Calculated properties

Task: estimate the r²SCAN+U result for La3TiO6 in No. 2.
Answer: volume 16.2 Å³/atom

Q: What does r²SCAN+U give for TiV2O6 in C2/m?
A: The volume is 11.7 Å³/atom.

Task: estimate the r2SCAN result for TiGe2N4 in No. 122.
Answer: volume 11.8 Å³/atom

Q: What does r2SCAN give for Mg2Sc2Te5 in No. 2?
A: The volume is 28.9 Å³/atom.

Task: estimate the r2SCAN result for Al2WN4 in P21/c.
Answer: volume 13.1 Å³/atom

Q: What does r2SCAN give for LaTiAg6 in P63/mmc?
A: The volume is 20.3 Å³/atom.

Task: estimate the HSE06 result for GdNiO2 in No. 12.
Answer: volume 16.1 Å³/atom

Q: What does r2SCAN give for BaY2SnSe6 in No. 11?
A: The volume is 28.2 Å³/atom.

Q: What does r2SCAN give for YCuS2 in No. 156?
A: The volume is 20.2 Å³/atom.
In experiments on YCuS2 (Pnma), the volume is 21.06 Å³/atom (diffraction).

Q: What does r2SCAN give for In3O5 in P1?
A: The volume is 13.3 Å³/atom.

Q: What does r2SCAN give for Cu2TiO4 in P1?
A: The volume is 10.3 Å³/atom.

Task: estimate the r2SCAN result for Co3In in No. 11.
Answer: volume 14.4 Å³/atom

Task: estimate the r2SCAN result for TbFeO3 in No. 161.
Answer: volume 11.6 Å³/atom
In the lab, TbFeO3 (Pnma) shows a volume of 11.39 Å³/atom (diffraction).

Task: estimate the r²SCAN+rVV10 result for RhVS3 in R-3.
Answer: volume 16.5 Å³/atom

Task: estimate the r²SCAN+rVV10 result for BiCu4O3 in No. 2 (no spin).
Answer: volume 13.2 Å³/atom

Q: What does r2SCAN give for Sr3AlWN5 in P21?
A: The volume is 16.7 Å³/atom.

Q: What does r2SCAN give for PdAgGa2 in No. 216?
A: The volume is 16.1 Å³/atom.

Q: What does r2SCAN give for Cu2MoO4(O2) in No. 13?
A: The volume is 13.4 Å³/atom.

Q: What does r2SCAN give for MgIn2SiN4 in No. 33?
A: The volume is 12.9 Å³/atom.

Q: What does r2SCAN give for LaMoN3 in No. 8?
A: The volume is 13.7 Å³/atom.

Q: What does r2SCAN give for Co4Ge5 in Pnma?
A: The volume is 13.9 Å³/atom.

Q: What does r2SCAN give for Ti2GeSi in Pmc21?
A: The volume is 15.3 Å³/atom.

Q: What does r2SCAN give for SnSi5 in No. 10?
A: The volume is 22.0 Å³/atom.

Q: What does r2SCAN give for Sr3Nb2As4 in No. 166?
A: The volume is 27.6 Å³/atom.